Computed values

Compound; Space group; System; Functional; Remark; Result; experiment
Ag₈Hg₄Ge₄PS₁₅; Cm, monoclinic; -; HSE06 hybrid DFT; doubtful; theoretical width of the largest electronic gap close to E_F 0.690 eV; -
CdHgSeTe; P2; -; HSE06 hybrid DFT; -; "theoretical width of the largest electronic gap close to E_F 0.740 eV; theoretical HOMO-LUMO energy gap ΔE_HL 0.740 eV"; -
InGaTe₃; P2₁/c, monoclinic; gallium-site zinc, 1 in 8; DFT (PBEsol); -; "theoretical width of the largest electronic gap close to E_F 0.567 eV; theoretical HOMO-LUMO energy gap ΔE_HL 0.000 eV"; -
stannite-type CuMn₂InSe₄; -; neutral manganese self-interstitial, 32-atom cell; r2SCAN0; -; "theoretical width of the largest electronic gap close to E_F 1.798 eV; theoretical HOMO-LUMO energy gap ΔE_HL 1.798 eV; net spin magnetization integrated over the cell 5 μ_B; max. atomic spin moment m_s 4.541 μ_B"; -
double perovskite Cs₂NaFeCl₆; Fm3̄m, cubic; neutral cesium self-interstitial, 30-atom cell; DD-r2SCANH; doubtful; theoretical width of the largest electronic gap close to E_F 1.354 eV; Cs2NaFeCl6 (Fm-3m): optical gap = 2.1 eV (roughly, at room temperature, by optical absorption and photoluminescence, on a single crystal)
Ge5Si3; P-4m2; Sb substituting for Ge (site 3 of 3), 1 in 20; HSE06 hybrid DFT; doubtful: the k-mesh, or the interpolation on it, may be too coarse; theoretical width of the largest electronic gap close to E_F 0.913 eV; -
Mo₂S₂SeTe; P6̄m2, hexagonal; selenium-site iodine, 1 in 6; HSE06+D3(BJ); -; "theoretical width of the largest electronic gap close to E_F 0.214 eV; net spin magnetization integrated over the cell 1 μ_B; max. atomic spin moment m_s 0.260 μ_B"; -
Ca₄Al₆O₁₃; I4̄3m, cubic; oxygen-site arsenic (3-fold site), 1 in 26; TASK; doubtful; theoretical width of the largest electronic gap close to E_F 2.904 eV; -